First-principles data

MgGeN2 (I-42d); v2-sregTM; theoretical band-gap energy 2.86 eV; vs lab value: MgGeN2 (Pna21): band gap 4.28 eV (film, optical transmittance)
Ir7Ti (Fm-3m); OFR2; electronic density of states near the Fermi level (within about 0.2 eV) 0.613 states/eV per atom